With a Pourbaix diagram (r2SCAN, with tabulated energies of ions and oxides), we obtain for pyrite CoS2 a peak proportion of atoms other than oxygen and hydrogen passing into solution or the gas phase in the −0.2 to 0.2 V window at pH 0 of 100 %, a volume ratio of oxygen-containing solid products to the parent phase at its least stable potential between −0.2 and 0.2 V at pH 0 of 0.00 and a maximum Pourbaix decomposition energy at pH 0 from −0.2 to 0.2 V of 0.38 eV per atom.